First-principles data

compound & symmetry & theory & result & expt. \\
\hline
CeB$_{6}$ & #221 & rVV10 & longitudinal speed of sound 8.28 km/s; transverse speed of sound 4.93 km/s; Debye temperature 727 K & Debye temperature = 381 K (298 K, from elastic constants, derived from measured elastic constants) \\
wolframite-type MnO4W & - & PBEsol & volume 11.1 Å³/atom & volume = 11.53 Å³/atom (diffraction) \\